Simulation summary

HgSc2Se2Te2 in C2, +1.5% biaxial strain in the (001) plane | SevenNet-0 (machine-learned potential) | volume per atom: 34.8 Å³/atom
hexagonal ordered LiBeP0.5As0.5 in P-6m2, no. 187 | rSCAN | volume per atom: 15.0 Å³/atom
AlB2-type ZrB2 in P6/mmm | SCAN | volume per atom: 10.2 Å³/atom [observed: volume = 10.18 Å³/atom (diffraction)]
monoclinic V4Pt in C2/m, no. 12 | PBEsol | volume per atom: 13.3 Å³/atom
tetragonal Fe3GaAl2 in P4/mmm, no. 123, -3.6% equibiaxial strain in (001) | r²SCAN | volume per atom: 12.9 Å³/atom
tetragonal ordered CdS0.25Te0.75 in I-42m, no. 121 | PBEsol | volume per atom: 31.5 Å³/atom
chalcopyrite AgGaSe2, +0.8% uniaxial strain parallel to [110] | r²SCAN | volume per atom: 24.9 Å³/atom [observed: unstrained AgGaSe2 (I-42d): volume = 24.26 Å³/atom (diffraction)]
monoclinic Ta6O in C2/m, no. 12 | SevenNet-0 (machine-learned potential) | volume per atom: 16.7 Å³/atom
tetragonal Mg2Y3Sc in P4/mmm, no. 123 | LDA | volume per atom: 26.2 Å³/atom
monoclinic LuSeO3F in P21/m, no. 11 | r2SCAN+rVV10 | volume per atom: 15.7 Å³/atom
Ca2Pt5AuAl4 in Cmmm, +1.5% uniaxial strain along [001] | WC | volume per atom: 18.0 Å³/atom
monoclinic ZnCN2 in C2/m, no. 12 | PBEsol | volume per atom: 10.5 Å³/atom [observed: ZnCN2 (I-42d): volume = 13.16 Å³/atom (293 K, diffraction)]